Calculated properties

HSE06 predicts that lead bromide iodide (space group Pnma, No. 62) has a calculated minimum direct band gap of 3.41 eV.
r²SCAN gives radium carbonate (space group P63mc, No. 186) a mass per unit volume of 5.79 g/cm³, an energy relative to competing phases of 13 meV/atom and a cohesion energy of 5.89 eV per atom.
r²SCAN gives CmNi2GeP (space group I4mm, No. 107) a largest local moment of 6.84 μB, a magnetization of 0.00 T, a magnitude of the spin polarisation P at the Fermi energy of 0.0 % and an energy change from FM to the most stable non-FM ordering of -18 meV per magnetic atom.
r²SCAN gives LaZn (space group Pnma, No. 62) a mean atomic volume of 26.3 Å³/atom. When LaZn (Pm-3m) is measured, the volume is 26.37 Å³/atom (diffraction).